Formula	Space group	System	Theory	V/N [Å³ per atom]	experiment
monoclinic Co2Ni3Cu2 intermetallic	Cm	ε_[001] = +1.6%, uniaxial	PBEsol	11	-
monoclinic SnGeO4	P21/c	+1% isotropic strain within the (001) plane	rigid-ion Morse (force field)	11	-
triclinic In8HfSiO16	P-1	under 6 GPa pressure	PBEsol	13	-
tetragonal SrCaSn2O6 (strontium calcium tin oxide)	P4/mmm	-	PBEsol	13	-
cubic AgCu2Sb (silver copper antimonide)	F-43m	-	PBEsol	16	-
monoclinic TaNbW2C4 (tantalum niobium tungsten carbide)	P2/m	-1% isotropic strain within the (100) plane	PET-OMat-S (machine-learned potential)	11	-
ZnTe (zinc telluride)	-	-	MACE-MPA-0 (machine-learned potential)	30	volume 28.08 Å³/atom (diffraction)
Ta3Nb3Si4	Amm2	-	PET-OMat-S (machine-learned potential)	16	-